[r2SCAN] tetragonal LaAu2Cu2 [#139]: V/N = 19.8 Å³ per atom
[r2SCAN] monoclinic BaSrSc2Te6 [#8]: G_Hill = 12.32 GPa, Young's modulus (Voigt–Reuss–Hill average) = 32.01 GPa, max. Γ phonon freq. (computed cell) = 216.0 1/cm, mixing energy relative to BaScTe3 and SrScTe3 in the C2/m structure = 1.673 meV/atom, Poisson's ratio (Voigt–Reuss–Hill average) = 0.300, polycrystalline longitudinal elastic wave velocity v_l = 3.014 km/s
[rVV10] trigonal Ti2Mo2Se5Te3 [#156]: V/N = 24.1 Å³ per atom
[HSE06] Li8SF6 [R-3]: lowest q = 0 optical phonon frequency ν_opt (minus sign if imaginary) = 138.2 1/cm
[PET-MAD-S 1.6 (machine-learned potential)] FrRb3I4 [Cmmm] (remark: without LO-TO splitting): maximum zone-center phonon frequency (no LO-TO splitting) = 79 1/cm
[PBEsol] tetragonal MgCdGe2As4 [#82], pressure: 3 GPa: V/N = 23.6 Å³ per atom
[vdW-DF2] trigonal ScNaTe2 [#164]: V/N = 31.3 Å³ per atom
[r2SCAN] L12 Ni3Fe [#221], +2.4% isotropic strain within the (001) plane: V/N = 11.1 Å³ per atom; vs experiment: unstrained Ni3Fe (Pm-3m): volume = 11.14 Å³/atom (diffraction)
[rMS-RPBEl] hexagonal CoCN2 (cobalt carbodiimide) [#194]: D(E) averaged from about 0.2 eV below to about 0.2 eV above E_F = 0.352 states/eV per atom
[r2SCAN+SOC] tetragonal Ta2VC3 [#129]: V/N = 10.5 Å³ per atom
[HISS] anticotunnite lithia: theoretical minimum direct band gap = 8.608 eV
[r2SCAN] cubic WCo2 [#227]: formation enthalpy = 0.08 eV/atom
[PET-OMAD-S (machine-learned potential)] tetragonal TiRuCuSn [#119]: V/N = 15.0 Å³ per atom
[r2SCAN] hexagonal W2AlC [#194], -2.25% isotropic strain within the (10-10) plane (remark: without LO-TO splitting): maximum zone-center phonon frequency (no LO-TO splitting) = 715 1/cm
[HSE06+D3(BJ)] hexagonal InHAt2 [#194]: D(E) averaged from about 0.2 eV below to about 0.2 eV above E_F = 0.544 states/eV per atom
[r2SCAN+SOC] tetragonal ZrTe (zirconium monotelluride) [#109]: theoretical band gap = 0.00 eV
[LDA] cubic Mg3NiO4 [#221], under uniaxial strain of +3% in the [110] direction: largest on-site spin moment = 1.101 μB
[HSE06] trigonal Na2ZrAs2 [#164]: theoretical minimum direct band gap = 0.907 eV
[PBEsol] monoclinic CdTa2O6 (cadmium metatantalate) [#12]: formation enthalpy = -2.51 eV/atom
[HISS] monoclinic Ga3Al2N4P [#8], -2% isotropic strain within the (010) plane: V/N = 11.8 Å³ per atom
[LDA+U] trigonal Ba3HfTi2O9 [#164]: max. Γ phonon freq. (computed cell) = 800.9 1/cm
[HSE06+BSE] orthorhombic Ba2GeO4 (barium orthogermanate) [#40], fixed Sr2GeO4 cell: refractive index at 589 nm including excitonic effects = 1.980; vs experiment: unstrained Ba2GeO4 (orthorhombic, Pnma): refractive index = 1.87 (at 589 nm, greatest principal value)
[optPBE-vdW] ZnY2O4 [Fd-3m]: formation enthalpy = -3.05 eV/atom
[N12] tetragonal InPO4 (indium(III) phosphate) [#141]: CBM effective mass = 0.39 m0